Simulation summary

TiLi₂Cs₂O₄ [No. 2]
functional: HSE06 hybrid DFT
mean atomic volume: 17.3 Å3/atom

CoVB₃ [No. 63]
functional: a learned potential, quasi-harmonic to first order, on a structure that the potential relaxed and DFT didn't
axial thermal expansivity (1/c)(dc/dT) at room temperature from an ML potential: 4.7 ppm/K

Cs2BiReO6 [R3]
functional: r2SCAN meta-GGA
calculated E_gap: 2.76 eV

lanthanum oxycyanamide [No. 42]
functional: r2SCAN meta-GGA
D_calc: 5.32 g/cm^3
signed distance to the hull of all other phases (positive above): 62 meV atom⁻¹
atomisation energy per atom: 6.66 eV atom⁻¹

orthorhombic AlPdY
functional: r2SCAN meta-GGA
mean atomic volume: 19.8 Å3/atom

GaCaSiH [No. 156]
functional: r2SCAN meta-GGA
D_calc: 3.39 g/cm^3
signed distance to the hull of all other phases (positive above): 16 meV atom⁻¹
atomisation energy per atom: 3.44 eV atom⁻¹

Be₂CaAs₂ [No. 164]
functional: r2SCAN+rVV10
mean atomic volume: 17.5 Å3/atom

AuTeSe [No. 13]
functional: r2SCAN+rVV10, from the optical spectrum
intraband plasma frequency: 1.54 eV

InRbBr₂ [No. 38]
functional: HSE06 hybrid DFT
calculated E_gap: 2.08 eV

NiGdNaH₆ [No. 216]
functional: r2SCAN meta-GGA
mean atomic volume: 9.0 Å3/atom

Sc₂Ca [No. 139]
functional: r2SCAN meta-GGA
D_calc: 2.40 g/cm^3
atomisation energy per atom: 3.22 eV atom⁻¹
electronic density of states at the Fermi level N(EF): 0.879 per eV per atom

SrMg2TeO6 [C2/m]
functional: r2SCAN meta-GGA
mean atomic volume: 14.1 Å3/atom

AlCuSi₂As₄ [No. 82]
functional: HSE06 hybrid DFT
calculated minimum direct energy gap: 1.43 eV
D_calc: 4.38 g/cm^3
signed distance to the hull of all other phases (positive above): -11 meV atom⁻¹

KTl2ScCl6 [Fm-3m]
functional: r2SCAN, averaged at 300 K
direction-averaged hole mass: 2.753 m0

Ruddlesden-Popper Ba2PbO4 [I4/mmm]
functional: HSE06 hybrid DFT
calculated E_gap: 2.45 eV
experiment: band gap = 1.7 eV (tetragonal, powder)

LiNi4Sn4Ge [P3m1]
functional: r2SCAN meta-GGA
electron-phonon resistivity at room temperature along the direction of highest conductivity: 8.21 μΩ cm
resistivity anisotropy ρ_max/ρ_min: 15.50
Ziman resistivity ρe-ph at T = 77 K (r²SCAN): 2.15 μΩ cm
r2SCAN relative temperature coefficient of the electron-phonon resistivity, d(ln ρ)/dT, at room temperature: 0.355 % per K
r2SCAN Drude scattering time τ at room temperature: 13.6 fs
intraband plasma energy at the r2SCAN level: 5.50 eV

ZnIn2Se2S2 [C2]
functional: vdW-DF-cx
magnetic moment: 0.00 μB per atom

calcium wolframate [No. 13]
functional: r2SCAN+rVV10
formation energy per atom: -2.88 eV atom⁻¹
experiment: CaWO4 (scheelite, I41/a): formation enthalpy = -2.8419 eV/atom (298.15 K)

Ga₂PSCl [No. 31]
functional: HSE06 hybrid DFT
calculated minimum direct energy gap: 3.15 eV

Ru₂NbSc [No. 225]
functional: anisotropic Eliashberg theory in PBEsol
Tc (aniso. Eliashberg): 0.0 K

Re₃B₄C [No. 194]
functional: time-dependent LDA
main peak position of the TDDFT energy-loss function: 28.6 eV

VBO4 [I41/amd]
functional: an independent-particle absorption spectrum (r2SCAN, shifted to HSE06's gap)
remark: by direct transitions alone, 0.21 eV above the indirect gap
photon energy at α = 1 × 10⁴ cm⁻¹: 2.60 eV

Re₂WTi [No. 225]
functional: r2SCAN, from the optical spectrum
intraband plasma frequency: 3.93 eV

CaLi₂Na₂P₂ [No. 166]
functional: DD-RSH-CAM
calculated smallest vertical gap relative to the band gap Eg, both from DD-RSH-CAM: 0.14 eV

Y2Ti3O9 [Cc], wavelength: 1550
functional: crystal optics for second-harmonic generation (r2SCAN's bands, shifted to HSE06's gap)
walk-off angle along the optimal phase-matching direction at 1550 nm: 0.4 degrees
birefringence value (Δn) at λ = 1550 nm: 0.042
shortest wavelength generated by phase-matched frequency doubling: 659 nm

Re₇Sr₄O₂₈Br [No. 81], without spin polarization
functional: r2SCAN meta-GGA
formation energy per atom: -2.18 eV atom⁻¹

ZrSeS [No. 164]
functional: a calculation of masses (PBEsol's bands fitted to HSE06's, without spin-orbit coupling)
n-type Fermi surface complexity factor Nv*K* from HSE06: 5.3
n-type DOS effective mass md* at the HSE06 level: 1.96 m0
HSE06 conduction-band effective mass in the light-mass direction: 0.47 m0
me* (HSE06, heaviest direction): 2.26 m0
smallest HSE06-calculated vertical energy difference between the electron band and the next band near the CB edge: 0.02 eV
assured electron complexity factor (HSE06): 5.3

Pb₂KRbO₃ [No. 155]
functional: at 0 K, r2SCAN
maximum clamped Pockels coefficient r^S: 5.26 pm/V
clamped n³r along the optimal direction: 47.9 pm/V
highest ratio of constant-strain n³r to relative permittivity along the field: 4.43 pm/V

WOCl4 [I4]
functional: rev-vdW-DF2
formation energy per atom: -1.36 eV atom⁻¹
experiment: formation enthalpy = -671.11 kJ/mol (single crystal, 298.15 K, solution calorimetry)

CrScB₄ [No. 191]
functional: r2SCAN meta-GGA
mean atomic volume: 8.8 Å3/atom

Rh₄Lu₅La [No. 123]
functional: r2SCAN meta-GGA
magnetic moment: 0.00 μB per atom

MoCuF₆ [No. 2]
functional: r2SCAN+U
calculated E_gap: 0.97 eV